DFT results

Cs<sub>2</sub>LiInF<sub>6</sub> (space group Fm-3m) (start: r²SCAN) was studied in G₀W₀@r2SCAN, where its least direct gap by G0W0 from r2SCAN equals 9.80 eV and its excess of the least direct gap over the band gap by G0W0 from r2SCAN equals 0.03 eV. Within r2SCANh, ordered SiSe<sub>0.5</sub>S<sub>1.5</sub> (space group C2) is found to have a theoretical least direct gap of 3.96 eV, a density of 2.75 g/cm³ and an energy above competing phases of 26 meV/atom. CuTe<sub>2</sub>Br (space group P2<sub>1</sub>/c) was studied in HSE06 hybrid DFT, where its theoretical least direct gap equals 1.58 eV and its theoretical band gap with spin-orbit coupling equals 1.26 eV. Measurements on CuTe2Br (P21/c) find an optical gap of 1.2 eV (single crystal, 298 K, spectral reflectance). Within DFT (PBE), Cs<sub>3</sub>CrSe<sub>3</sub> (space group P6<sub>3</sub>/mcm) is found to have a theoretical least direct gap of 0.78 eV. Within DD-r2SCANH, LT-lithium cobalt oxide is found to have an excess of the least direct gap over the band gap by DD-r2SCANH of 0.00 eV. CoSbS (cobalt antimony sulfide) (space group P2<sub>1</sub>3) (NSP calculation) was studied in DFT (PBE), where its volume equals 16.7 Å³ per atom. Experimentally, CoSbS (Pmn21) has a volume of 17.15 Å³/atom (diffraction). Within r2SCAN+rVV10, TaW<sub>4</sub>S (space group P4/nmm) is found to have a density of 16.20 g/cm³, an energy above competing phases of 124 meV/atom, a cohesive energy of 7.75 eV/atom and a states at Fermi level of 0.44 per eV per atom. ScFe<sub>4</sub>P<sub>2</sub> (space group P4<sub>2</sub>/mnm) (double counting: fixed, kelvin: 600) was studied in PBEsol+DMFT at 600 K with a fixed double counting, where its magnetic ions' share of the states at the poorer edge of the gap by DMFT, taken as 0 if there is no gap or a wide band sets it equals 0.0 %. Within r2SCAN+D4, Bi<sub>2</sub>ONI (space group Cccm) is found to have a density of 8.69 g/cm³ and an energy above competing phases of 118 meV/atom. SbCl5 (space group P63/mmc) was studied in HSEsol, where its theoretical band gap equals 3.28 eV. RbV<sub>2</sub>F<sub>6</sub> (space group Imma) was studied in r2SCAN+U, where its largest atomic moment equals 2.02 μB, its magnetisation equals 0.41 T, its size of the spin polarisation at Fermi level equals 100 % and its lead of parallel spins over the best other order equals 11 meV per magnetic atom. Within r2SCAN meta-GGA, CaTcSiO5 (space group C2/c) is found to have a largest atomic moment of 1.49 μB, a magnetisation of 0.00 T and a lead of parallel spins over the best other order of -172 meV per magnetic atom. Within r2SCAN meta-GGA, BaZrN<sub>2</sub> (space group P4/nmm) is found to have a bulk modulus of 108 GPa. NiO (nickel oxide) (space group P6<sub>3</sub>/mmc) was studied in r2SCAN+U, where its lead of parallel spins over the best other order equals -86 meV per magnetic atom. Within DFT (PBE), Er<sub>3</sub>Nb<sub>2</sub>B<sub>10</sub> (space group P6/mmm) is found to have an energy of formation of -0.75 eV per atom. Within DFT (PBEsol), MgNiSi (space group Cmcm) is found to have a net moment of 0.00 μB per atom. Lu<sub>2</sub>NbO<sub>5</sub>(OH) (space group Pc) (start: r²SCAN) was studied in GW (G₀W₀@r2SCAN), where its theoretical band gap equals 5.93 eV. Within DFT (PBE), Rh<sub>9</sub>Ga<sub>5</sub> (space group C2/m) is found to have a volume of 14.1 Å³ per atom. Within r2SCAN meta-GGA, CuRhSe<sub>2</sub> (space group P3m1) is found to have an energy of formation of -0.28 eV per atom. Within r2SCAN meta-GGA, CuGeO<sub>3</sub> (copper germanate) (space group P2/m) is found to have a largest atomic moment of 0.65 μB, a magnetisation of 0.00 T and a lead of parallel spins over the best other order of -4 meV per magnetic atom. Sr4Mn4O11 (space group Amm2) was studied in r2SCAN meta-GGA, where its volume equals 12.4 Å³ per atom. Sr<sub>2</sub>NiIrO<sub>6</sub> (space group Fm-3m) was studied in r2SCAN meta-GGA, where its volume equals 12.1 Å³ per atom. U<sub>2</sub>Co<sub>3</sub>Si<sub>5</sub> (space group Ibam) was studied in r2SCAN meta-GGA, where its volume equals 14.8 Å³ per atom. Within r2SCAN+U, Ba<sub>3</sub>Fe<sub>2</sub>O<sub>6</sub> (space group I4/mmm) is found to have an energy of formation of -2.46 eV per atom.